Simulation summary

PBEsol+DMFT predicts that MoSnO2 (space group P3m1) has a maximum long-time d-shell magnetic moment in the paramagnetic phase of 0.196 μB, a max. instantaneous d moment of 1.683 μB and a quasi-particle mass in units of the bare band mass of 1.207. r2SCAN+D3(BJ) predicts that BiOF (space group R-3m, no. 166) (remark: doubtful) has an orientationally averaged effective hole mass (harmonic average) of 1.657 m_e. PET-OMAD-S (machine-learned potential) predicts that V5Ir (space group Cmmm, no. 65) has a bulk elastic modulus of 213 GPa. DFT (LDA) gives PbNbF6 (space group Fm-3m) a lowest zone-center optical phonon frequency (negative if imaginary) of -44.20 cm⁻¹. DFT-HSE06 predicts that YLuPt2In4 (space group Amm2) has an electronic density of states near the Fermi level (within about 0.2 eV) of 0.282 states/eV per atom. DFT (LDA) predicts that Heusler MnCo2Si (remark: doubtful: the average over energy may be far from the value at the Fermi level itself, and can even change the other way) has an electronic density of states near the Fermi level (within about 0.2 eV) of 0.372 states/eV per atom, a mean carrier speed at the Fermi energy of 4.376 10⁵ m/s and a spin polarization P close to the Fermi level of 55.49 %. DFT-PBEsol predicts that Fe14CoPb (space group Cmmm, no. 65) has a volume per atom of 11.7 Å³/atom. DFT (LDA) predicts that L10 NiFe (space group P4/mmm, no. 123) (ε_[100] = +3%, uniaxial) (remark: not the ground state) has an electronic density of states near the Fermi level (within about 0.4 eV) of 1.331 states/eV per atom and a largest atomic spin magnetic moment of 2.309 μB. In the lab, unstrained NiFe (alloy, Fm-3m) shows an ordered moment of 2.6 μB (for Fe, neutron diffuse scattering). DFT-r2SCAN gives FeCSi (space group C2/m, no. 12) (remark: not the ground state) a calculated VBM–CBM gap of 0.00 eV. AM05 gives Y3Sc3RhPbSi (space group P-6, no. 174) (biaxial ε_∥ = -1.2%, (0001) plane) (remark: doubtful: the average over energy may be far from the value at the Fermi level itself, and can even change the other way) an electronic density of states near the Fermi level (within about 0.2 eV) of 1.058 states/eV per atom. DFT-PBEsol predicts that LiVOsSn (space group F-43m, no. 216) has a density ρ of 10.45 g/cm^3, an avg. NN distance r_NN of 2.665 angstrom, a cell parameter a of 6.154 angstrom and a mean distance between the vanadium site and the 8 closest atoms of 2.665 angstrom. AM05+SOC gives Fe7Ga (space group I4/mmm) an electronic density of states near the Fermi level (within about 0.2 eV) of 0.949 states/eV per atom, a largest atomic spin magnetic moment of 2.312 μB and a maximum magnitude of the site-projected orbital moment of 0.058 μB.